Calculated properties

## ThCr2Si2-type YIr$_2$Si$_2$, pressurized to 3 GPa
r²SCAN results
mean atomic volume: 16.1 Å³ per atom
experiment: YIr2Si2 (P4/nmm) at ambient pressure: volume = 16.12 Å³/atom (293 K, diffraction)

## ZrSn$_4$S$_8$Se$_2$ (#156), (0001)-plane biaxial strain: +1.5%
PBE+D3(BJ) results
mean atomic volume: 23.4 Å³ per atom

## Cu$_6$SeS$_5$ (#156), pressurized to 3 GPa
PET-OMat-S (machine-learned potential) results
mean atomic volume: 16.9 Å³ per atom

## Au7Ag (Pmmm), +1.5% uniaxial strain along [001]
EAM (force field) results
mean atomic volume: 16.9 Å³ per atom

## In$_4$As$_3$Sb (#8)
GGA-PBEsol results
mean atomic volume: 29.8 Å³ per atom

## cubic tantalum(IV) carbide
AM05 results
mean atomic volume: 10.9 Å³ per atom
experiment: volume = 11.04 Å³/atom (diffraction)

## Na$_4$Br$_3$Cl (#221), (001)-plane biaxial strain: -1%
r²SCAN results
mean atomic volume: 24.6 Å³ per atom

## NbV$_3$O$_8$ (#10)
PET-OMat-S (machine-learned potential) results
mean atomic volume: 11.0 Å³ per atom